GGA-PBEsol run on ordered Ge0.5Si0.5O2 (C2/m, no. 12) finished: mass density = 5.276 g/cm3, mean NN distance = 1.807 Å, lattice constant a = 8.618 Å, b-axis lattice constant = 5.567 Å, lattice constant c = 8.645 Å, cell angle beta (conventional cell) = 90.19 degrees
rev-vdW-DF2 run on PbBr2 (Cmce), -0.5% biaxial strain in the (001) plane finished: cell volume per atom = 36.2 Å^3/atom; vs experimental value: unstrained PbBr2 (Pnma): volume = 30.32 Å³/atom (diffraction)
GGA-PBEsol run on InLuTe2 (I4/mcm, no. 140) finished: cell volume per atom = 31.0 Å^3/atom
MACE-MPA-0 (machine-learned potential) run on GaYN2 (P3m1, no. 156) finished: bulk elastic modulus = 96 GPa
PW91 run on MnCo (P-3m1, no. 164) (remark: doubtful) finished: net magnetic moment μ = 0.29 μ_B/atom
HSE06@PBE run on SnHfO4 (Cmmm, no. 65), at 8 GPa finished: calculated band gap = 4.49 eV
LDA run on Zr2PbBaO6 (Pmm2, no. 25), -2.4% uniaxial strain along [100] (remark: doubtful) finished: directionally averaged hole effective mass (harmonic mean) = 1.401 m_e
SevenNet-l3i5+D3(BJ) (machine-learned potential) run on CuNbO3 (R-3c), -1% biaxial strain in the (0001) plane finished: cell volume per atom = 11.2 Å^3/atom; vs experimental value: unstrained CuNbO3 (C2/m): volume = 13.54 Å³/atom (diffraction)